According to PBE, quartz (SiO2) (P3221) has a length of lattice vector a of 5.025 Å, a length of lattice vector c of 5.519 Å, a calculated density of 2.480 g/cm³ and a minimum nearest-neighbour distance of 1.636 Å. As measured, it has a = 4.91, c = 5.371 Å (α-quartz, natural mineral, XRD Rietveld) and a density of 2.65 g/cm³ (β-quartz (low-temperature, trigonal), 298 K). According to PBE+D3(BJ), a N(S) center (next to 3 Nb) in hexagonal NbMoS4 (P-6m2) (under +3% of biaxial strain in the (0001) plane, 25% N) has a length of lattice vector a of 3.323 Å, a length of lattice vector c of 10.95 Å, a mean distance between the dopant and its 3 nearest neighbours of 2.084 Å and a ΔV_atom/V_atom of -7.899 %. At the PBE level, a Mg(Al) center in rhombohedral ordered In0.5GaAl0.5O3 (R3) (1 in 4) shows a length of lattice vector a of 5.160 Å, a length of lattice vector c of 13.79 Å, a mean distance between the dopant and its 6 nearest neighbours of 2.098 Å and a ΔV_atom/V_atom of 1.658 %. According to PBEsol, Heusler VCo2Sn has a length of lattice vector a of 5.937 Å. As measured, it has a = 5.96 Å (L2_1 Heusler). According to PBE, a Sn(Ti) center (next to 2 C and 4 N) in tetragonal Ti5CN4 (I4/m) (1 in 15) has a length of lattice vector a of 6.802 Å, a length of lattice vector c of 4.295 Å, a mean distance between the dopant and its 6 nearest neighbours of 2.194 Å and a ΔV_atom/V_atom of 2.396 %. At the PBEsol level, an Al(Sn) center in rhombohedral ordered Si0.5Sn0.5 (R-3m) (7.14% Al) shows a length of lattice vector a of 4.132 Å, a length of lattice vector c of 21.29 Å, a mean distance between the dopant and its 4 nearest neighbours of 2.551 Å and a ΔV_atom/V_atom of -1.744 %. According to PBEsol, Cu substituting for Zn in NaZnAs (P4/nmm) (1 in 8) has a length of lattice vector a of 4.080 Å, a length of lattice vector c of 7.082 Å, a mean distance between the dopant and its 4 nearest neighbours of 2.538 Å and a ΔV_atom/V_atom of -1.462 %. At the PBEsol level, 4H-Ag shows a length of lattice vector a of 2.853 Å, a length of lattice vector c of 9.442 Å, a calculated density of 10.77 g/cm³, an avg. NN distance r_NN of 2.853 Å and a minimum nearest-neighbour distance of 2.853 Å. When it is measured, a = 2.886, c = 10 Å (diffraction). When Ag (cubic close-packed, Fm-3m) is measured, the density is 10.5 g/cm³. At the r2SCAN level, orthorhombic TiNbGe2 (Cmmm) shows a length of lattice vector a of 3.648 Å, a cell length b of 4.744 Å and a length of lattice vector c of 7.583 Å. According to r2SCAN, Na3As-type Na3Sb has a length of lattice vector a of 5.321 Å, a length of lattice vector c of 9.473 Å, a calculated density of 2.727 g/cm³, an avg. NN distance r_NN of 3.111 Å and a minimum nearest-neighbour distance of 3.072 Å. In the lab, it shows a = 5.355, c = 9.496 Å (Na3As type) and a density of 2.67 g/cm³ (hexagonal, calculated density). According to PBE+D3(BJ), a Bi(Hf) center in CdI2-type HfS2 (1 in 9) has a length of lattice vector a of 3.664 Å, a length of lattice vector c of 5.655 Å, a mean distance between the dopant and its 6 nearest neighbours of 2.741 Å and a ΔV_atom/V_atom of 1.200 %. At the PBEsol level, Ga substituting for Al in IrCoAl2 (P4/mmm) (25% Ga) shows a length of lattice vector a of 2.927 Å, a length of lattice vector c of 5.799 Å, a mean distance between the dopant and its 14 nearest neighbours of 2.698 Å and a ΔV_atom/V_atom of 0.520 %. According to PBE, a C(Ge) center (site 2 of 7) in rhombohedral Sn3Si4Ge7 (R3m) (14.3% C) has a length of lattice vector a of 4.024 Å, a length of lattice vector c of 69.55 Å, a mean distance between the dopant and its 4 nearest neighbours of 2.282 Å and a ΔV_atom/V_atom of -7.952 %. At the r2SCAN level, an O(C) center in rhombohedral ordered Hf0.5Ti0.5C (R-3m) (1 in 14) shows a length of lattice vector a of 3.179 Å, a length of lattice vector c of 15.52 Å, a mean distance between the dopant and its 6 nearest neighbours of 2.308 Å and a ΔV_atom/V_atom of -0.127 %. At the r2SCAN level, AlSb shows a length of lattice vector a of 6.183 Å, a calculated density of 4.179 g/cm³, an avg. NN distance r_NN of 2.678 Å and a mean Sb–neighbor distance (4 nearest neighbors) of 2.678 Å. When it is measured, a = 6.136 Å (zincblende, 298 K) and the density is 4.26 g/cm³ (cubic, 298 K). According to rVV10, an I(Se) center (site 2 of 4) in hexagonal ordered W0.75Mo0.25Se2 (P-6m2) (1 in 32) has a length of lattice vector a of 3.356 Å, a length of lattice vector c of 26.51 Å, a mean distance between the dopant and its 3 nearest neighbours of 2.839 Å and a ΔV_atom/V_atom of 0.843 %. According to PBE, an O(N) center (site 4 of 4) in trigonal GaAl2N3 (P-3m1) (1 in 24) has a length of lattice vector a of 2.933 Å, a length of lattice vector c of 14.42 Å, a mean distance between the dopant and its 6 nearest neighbours of 2.161 Å and a ΔV_atom/V_atom of 1.006 %. At the rev-vdW-DF2 level, tetragonal Pb2ZnO3 (P4mm) shows a length of lattice vector a of 4.007 Å and a length of lattice vector c of 13.41 Å. According to PBEsol, a Zr(Ti) center in orthorhombic TiMo2 (Fmmm) (25% Zr) has a length of lattice vector a of 3.139 Å, a cell length b of 4.557 Å, a length of lattice vector c of 13.27 Å, a mean distance between the dopant and its 8 nearest neighbours of 2.764 Å and a ΔV_atom/V_atom of 2.726 %. According to r2SCAN, a Ge(As) center in hexagonal PtAs (P63/mmc) (6.25% Ge) has a length of lattice vector a of 3.874 Å, a length of lattice vector c of 5.466 Å, a mean distance between the dopant and its 6 nearest neighbours of 2.581 Å and a ΔV_atom/V_atom of -0.204 %. According to PBE, rock-salt TiN (Fm-3m) has a length of lattice vector a of 4.248 Å, a calculated density of 5.363 g/cm³, an avg. NN distance r_NN of 2.124 Å and a minimum nearest-neighbour distance of 2.124 Å. Measurements on it find a = 4.24 Å (cubic, 298 K) and a density of 5.4 g/cm³ (face-centred cubic, 298 K). At the PBE level, TiVC2 (R-3m) shows a length of lattice vector a of 2.995 Å, a length of lattice vector c of 14.72 Å, a calculated density of 5.349 g/cm³, an avg. NN distance r_NN of 2.108 Å and a minimum nearest-neighbour distance of 2.095 Å. According to PBE, cubic BAs (F-43m) has a length of lattice vector a of 4.817 Å, a calculated density of 5.096 g/cm³, an avg. NN distance r_NN of 2.086 Å and a mean As–neighbor distance (4 nearest neighbors) of 2.086 Å. Experimentally, BAs (F-43m) has a = 4.777 Å and a density of 5.22 g/cm³ (zincblende, 300 K). According to r2SCAN, orthorhombic NbWTi2O8 (Immm) has a length of lattice vector a of 5.839 Å, a cell length b of 6.628 Å, a length of lattice vector c of 6.820 Å, a calculated density of 6.297 g/cm³, an avg. NN distance r_NN of 1.975 Å and a minimum nearest-neighbour distance of 1.961 Å.